First-principles data

Within rMS-RPBEl, Mg5SrSb4 (P-3m1, trigonal) is found to have a volume of 29.1 Å³/atom.
Ga2SrSe2Te2 (Cccm, orthorhombic) was studied in HISS, where its volume equals 30.4 Å³/atom.
SnLi2O3 (Cmmm, orthorhombic) was studied in rigid-ion Morse (force field), where its volume equals 10.4 Å³/atom.
Within vdW-DF3-opt2, RbIO3 (R3m, rhombohedral) is found to have a volume of 18.1 Å³/atom. Experiment gives RbIO3 (Pm-3m) a volume of 18.47 Å³/atom (diffraction).
SnCoSi (F-43m, cubic) was studied in r2SCAN, where its volume equals 15.9 Å³/atom.
InAuNi (Imma, orthorhombic) (uniaxial strain ε = +3% along [010]) was studied in OFR2, where its volume equals 18.2 Å³/atom.
AlIrMoW (F-43m, cubic) was studied in MACE-MPA-0 (machine-learned potential), where its volume equals 14.8 Å³/atom.
Within rVV10, B1 InSe is found to have a volume of 26.8 Å³/atom.
Na2ZnSiSe2S2 (C2) was studied in PBEsol, where its volume equals 22.8 Å³/atom.
Within PBEsol, Ru3PtAl4 (Pmmm) is found to have a volume of 13.3 Å³/atom.
Within optPBE-vdW, BeH2 (I-42d, tetragonal) is found to have a volume of 8.4 Å³/atom. When BeH2 (Ibam) is measured, the volume is 8.09 Å³/atom (diffraction).
Within PET-OMat-S (machine-learned potential), Mo2W (P4/mmm, tetragonal) is found to have a volume of 15.9 Å³/atom.
Ni2PdVGe2 (P4mm, tetragonal) was studied in PET-OMAD-S (machine-learned potential), where its volume equals 13.1 Å³/atom.
Within r2SCAN, Rh3Sb (P63/mmc, hexagonal) is found to have a volume of 15.1 Å³/atom.
HgAt2 (Cmc21) was studied in rVV10, where its volume equals 41.6 Å³/atom.
Within MACE-MPA-0 (machine-learned potential), Y4Ti4Si3Ge (I4mm) is found to have a volume of 20.4 Å³/atom.
Within HISS, LiCsGeF6 (P312, trigonal) ((0001) biaxial strain, ε = +1.5%) is found to have a volume of 17.3 Å³/atom.
CuRuLaCa (Amm2, orthorhombic) was studied in r2SCAN, where its volume equals 23.3 Å³/atom.
BaGeP2S8 (C2/m) was studied in TM, where its volume equals 22.8 Å³/atom.
Mg2AgInTe4 (I-42m) was studied in LDA, where its volume equals 32.1 Å³/atom.
Within SOGGA, PbGe3 (R-3m, rhombohedral) is found to have a volume of 26.7 Å³/atom.
Si2GeSn (P3m1, trigonal) was studied in WC, where its volume equals 24.4 Å³/atom.
Within r2SCAN, Zn2MgO3 (P3m1, trigonal) ((0001) biaxial strain, ε = +1.5%) is found to have a volume of 12.1 Å³/atom.
CaCs2H4 (I4/mmm, tetragonal) was studied in OFR2, where its volume equals 22.4 Å³/atom.